First-principles data

Crystal, Symmetry, Case, Method, Volume per atom [Å3/atom], measured
Ru2Br3I3, Amm2, +0.8% biaxial strain in the (100) plane, PBE+D3(BJ), 29.1, -
BiSb3Se4Te2, Pm, +1.6% biaxial strain in the (001) plane, PBE+D3, 29.8, -
WZ InAs, -, -3% biaxial strain in the (0001) plane, DFT (LDA), 26.3, unstrained InAs (F-43m): volume 27.79 Å³/atom (diffraction)
Cd5S3Se2, R3m, -, DFT-PBEsol, 26.1, -